PbSnFe [Ima2], spins antiparallel between neighbouring (110) planes
functional: DFT-PBEsol
V/N: 20 Å^3/atom

Ba3Sn5 [Cmcm], +2% biaxial strain in the (001) plane
functional: DFT-PBEsol
V/N: 35 Å^3/atom
experimental value: unstrained Ba3Sn5 (Cmcm): volume = 34.51 Å³/atom (diffraction)

BaCuO2 [Cmmm]
functional: SevenNet-l3i5 (machine-learned potential)
V/N: 16 Å^3/atom

MoNbCN [P3m1]
functional: DFT-r2SCAN
V/N: 11 Å^3/atom

delta′-niobium nitride, +3% strain applied along the [11-20] axis
functional: DFT-r2SCAN
V/N: 11 Å^3/atom
experimental value: unstrained NbN (P63/mmc): volume = 10.55 Å³/atom (diffraction)

A15 V3Au [Pm-3n]
functional: DFT-r2SCAN
V/N: 14 Å^3/atom
experimental value: V3Au (Pm-3m): volume = 15.57 Å³/atom (diffraction)

Al<sub>8</sub>Hg [I4/mmm]
functional: PET-MAD-S 1.6 (machine-learned potential)
V/N: 17 Å^3/atom

TlMoBr<sub>6</sub> [Fm-3m]
functional: DFT-PBEsol
V/N: 45 Å^3/atom

SbVO<sub>4</sub> [Cmc2<sub>1</sub>]
functional: DFT-r2SCAN
V/N: 13 Å^3/atom

Cu2ZnSiSSe3 [Cc]
functional: PET-OMAD-S (machine-learned potential)
V/N: 20 Å^3/atom

ordered Zr<sub>0.5</sub>Ti<sub>0.5</sub>Co [P4/mmm], ordering with P4/mmm symmetry, 67% of pairs unlike
functional: EAM (force field)
V/N: 15 Å^3/atom

zinc-blende indium antimonide
functional: DFT-HSE06
V/N: 35 Å^3/atom
experimental value: volume = 33.85 Å³/atom (diffraction)

MoKCsOF<sub>5</sub> [Imm2]
functional: SevenNet-l3i5 (machine-learned potential)
V/N: 22 Å^3/atom

CdPb2SnS4 [C2/m]
functional: DFT-PBEsol
V/N: 24 Å^3/atom

Pd<sub>2</sub>V [Immm], -1% (010) biaxial strain
functional: DFT-r2SCAN
V/N: 14 Å^3/atom
experimental value: unstrained Pd2V (Immm): volume = 14.18 Å³/atom (diffraction)

CdTa [Cmme]
functional: OFR2
V/N: 19 Å^3/atom

ordered MoSe<sub>0.25</sub>Te<sub>1.75</sub> [P3m1], -3.6% (0001) biaxial strain
functional: r2SCAN+rVV10
V/N: 24 Å^3/atom

tetragonal DyRu2Si2 [I4/mmm, no. 139]
functional: DFT-PBEsol
V/N: 16 Å^3/atom
experimental value: volume = 16.04 Å³/atom (diffraction)

MoNbSi<sub>2</sub>C<sub>4</sub> [P3m1], ordering with P3m1 symmetry, 10% of pairs unlike
functional: PET-OMat-S (machine-learned potential)
V/N: 12 Å^3/atom

Nb6MoPd [Cmmm], at 12 GPa
functional: MACE-MPA-0 (machine-learned potential)
V/N: 17 Å^3/atom

PdSc<sub>5</sub>Ge<sub>4</sub> [P4/mmm]
functional: DFT-r2SCAN
V/N: 19 Å^3/atom

CoFe<sub>3</sub>Mn [I4mm]
functional: DFT-r2SCAN
remark: doubtful: the run may have ended in a false, metastable or unconverged electronic or spin state
V/N: 11 Å^3/atom

ordered Hg<sub>0.5</sub>Zn<sub>1.5</sub>SnO<sub>3</sub> [P4mm]
functional: r2SCAN+rVV10
V/N: 15 Å^3/atom

Cd<sub>3</sub>Ru<sub>2</sub>Y [P6/mmm], at p = 5 GPa
functional: SevenNet-0 (machine-learned potential)
V/N: 20 Å^3/atom

MgCd5ZnTe7 [R3m], -1% uniaxial strain along [11-20]
functional: DFT-r2SCAN
V/N: 34 Å^3/atom

PtNbTi<sub>2</sub> [Ama2]
functional: DFT-HSE06
V/N: 16 Å^3/atom

FeCs<sub>2</sub>Se<sub>2</sub> [Ibam]
functional: DFT-HSE06
V/N: 36 Å^3/atom

tetragonal molybdenum monoboride
functional: r2SCAN+SOC
V/N: 10 Å^3/atom
experimental value: volume = 10.23 Å³/atom (diffraction)

Sn<sub>3</sub>Pb<sub>4</sub>S<sub>6</sub>Se [Cm]
functional: DFT-r2SCAN
V/N: 27 Å^3/atom

Ba<sub>2</sub>BO<sub>3</sub>Br [P321]
functional: LAK
V/N: 25 Å^3/atom

GePbC2 [P3m1]
functional: r2SCAN+rVV10
V/N: 15 Å^3/atom

monoclinic FrRbK2Cl4 [P2/m, no. 10]
functional: DFT-r2SCAN
V/N: 36 Å^3/atom